First-principles data

At the DFT (r2SCAN) level, Cr3Fe3N2 (space group P312) (2 + 2 superlattice) (remark: doubtful) shows an E_f of -0.03 eV atom⁻¹.
According to vdW-DF2, FrCsPtH2 (space group P4/mmm) (2 + 2 superlattice) has a calculated Eg of 1.11 eV.
According to DFT (r2SCAN), YSF (space group C2/m) (remark: doubtful) has a hole effective mass (harmonic mean over directions) of 1.120 m_e.
According to WC, tetragonal AlGaLa2Mg2Y2 (space group P4mm) ((1,1) superlattice) (remark: doubtful: it includes the strain energy of another functional's geometry) has an E_f of -0.29 eV atom⁻¹.
According to SevenNet-l3i5 (machine-learned potential), trigonal Al4Co4GaGe (space group P-3m1) ((2,2) superlattice) has an E_f of -0.49 eV atom⁻¹.
At the hybrid DFT (HSE06) level, A15 InNb3 shows a calculated Eg of 0.00 eV. As measured, it has a band gap of 0 eV (a metal, no gap).
According to DFT-PBEsol, TlKCdO2 (space group I4mm) has an E_f of -0.82 eV atom⁻¹.
At the AM05 level, monoclinic strontium peroxide (space group C2/c) shows a V/N of 15.2 Å³/atom. Experimentally, SrO2 (I4/mmm) has a volume of 13.76 Å³/atom (diffraction).
According to DFT (r2SCAN), tetragonal AuGeHfSi (space group P4/nmm) has a reflectance at 589 nm of 58.19 %, a refractive index at 589 nm of 3.207, an extinction coefficient k at 589 nm of 3.603, a refractive index at 193 nm of 1.448 and an extinction coefficient k at 193 nm of 2.415.
At the DFT-PBEsol level, hexagonal InSb4Tl (space group P6/mmm) ((1,1) superlattice) shows an E_f of 0.05 eV atom⁻¹.
At the hybrid DFT (HSE06) level, cubic BiCaCu (space group F-43m) (remark: doubtful: it includes the strain energy of another functional's geometry) shows an E_f of -0.59 eV atom⁻¹.
At the HISS level, BaSr3In4As2P2 (space group Cm) (2 + 2 superlattice) shows a calculated Eg of 0.00 eV.
According to r²SCAN+SOC, orthorhombic Au4CuIn (space group Cmmm) (remark: doubtful: it includes the strain energy of another functional's geometry) has an E_f of -0.07 eV atom⁻¹.
At the hybrid DFT (HSE06) level, monoclinic C3Hf4N3Y2 (space group P2/m) ((1,1) superlattice) shows a D(E) averaged from about 0.4 eV below to about 0.4 eV above EF of 0.121 states/eV per atom.
According to TM, CdI2-type silicon disulfide has a calculated Eg of 1.52 eV.
At the DFT (r2SCAN) level, monoclinic C3CdMg (space group P2/m) ((1,1) superlattice) shows an E_f of 0.49 eV atom⁻¹.